DFT results

P-copper tungsten sulfide, -1.5% biaxial strain in the (001) plane by PBE0 → theoretical energy band gap 2.83 eV; vs experimental value: Cu2WS4 (I-42m): optical gap = 2.1 eV (roughly, at an unstated temperature, by diffuse reflectance, on a powder)